{"compound": "ordered In₀.₄Al₀.₆P₀.₂As₀.₈", "space_group": "Cm, no. 8", "method": "PBE+D3(BJ)", "ΔEf [eV atom⁻¹]": -0.3}
{"compound": "Ba₃Al₂Sn₂", "space_group": "Immm, no. 71", "method": "vdW-DF-C09", "ΔEf [eV atom⁻¹]": -0.6}
{"compound": "KLiMnS₂", "space_group": "I-4m2, no. 119", "method": "DFT-PBE", "remark": "not the ground state; doubtful: it includes the strain energy of another functional's geometry", "ΔEf [eV atom⁻¹]": -1.0}
{"compound": "ZrSiO₄ (zirconium silicate)", "space_group": "P-4m2, no. 115", "method": "LAK", "remark": "doubtful: it includes the strain energy of another functional's geometry", "ΔEf [eV atom⁻¹]": -2.8, "expt.": "ZrSiO4 (I41/amd): formation enthalpy = -2024 kJ/mol (298 K, NIST-JANAF thermochemical tables)"}
{"compound": "ordered MoSe₀.₅Te₁.₅", "space_group": "Imm2, no. 44", "method": "r2SCAN+rVV10", "remark": "doubtful: it includes the strain energy of another functional's geometry", "ΔEf [eV atom⁻¹]": -0.4}
{"compound": "In₂SbBr", "space_group": "P-6m2, no. 187", "method": "SevenNet-0 (machine-learned potential)", "remark": "doubtful: it includes the strain energy of another functional's geometry", "ΔEf [eV atom⁻¹]": -0.3}
{"compound": "W₄N₃", "space_group": "I4/mmm, no. 139", "method": "LAK", "remark": "doubtful: it includes the strain energy of another functional's geometry", "ΔEf [eV atom⁻¹]": 0.2}
{"compound": "ordered BiTeCl₀.₅I₀.₅", "space_group": "P3m1, no. 156", "method": "PBE+D3(BJ)", "ΔEf [eV atom⁻¹]": -0.6}
{"compound": "ordered Ta₀.₅Nb₀.₅C", "space_group": "P-6m2, no. 187", "method": "PET-MAD-S 1.6 (machine-learned potential)", "ΔEf [eV atom⁻¹]": -0.6}
{"compound": "GaIn₂Sb₂As", "space_group": "P3m1, no. 156", "method": "DFT (LDA)", "ΔEf [eV atom⁻¹]": -0.1}
{"compound": "LiBS₂ (lithium metathioborate)", "space_group": "R3m, no. 160", "method": "DFT-PBE", "ΔEf [eV atom⁻¹]": -0.5}
{"compound": "CaBi₂Pb", "space_group": "P4/mmm, no. 123", "method": "BLYP", "ΔEf [eV atom⁻¹]": -0.4}
{"compound": "TiSnPt2S8", "space_group": "C2/m", "method": "PET-OMat-S (machine-learned potential)", "ΔEf [eV atom⁻¹]": -0.6}
{"compound": "Fe₃Ga", "space_group": "I4/mmm, no. 139", "method": "DFT-PBEsol", "remark": "not the ground state", "ΔEf [eV atom⁻¹]": 0.0}
{"compound": "AuAlSSe", "space_group": "Pmn2₁, no. 31", "method": "DFT-PBEsol", "ΔEf [eV atom⁻¹]": -0.4}
{"compound": "Ir₂CoPdSi₈", "space_group": "R-3m, no. 166", "method": "MACE-MPA-0 (machine-learned potential)", "ΔEf [eV atom⁻¹]": -0.4}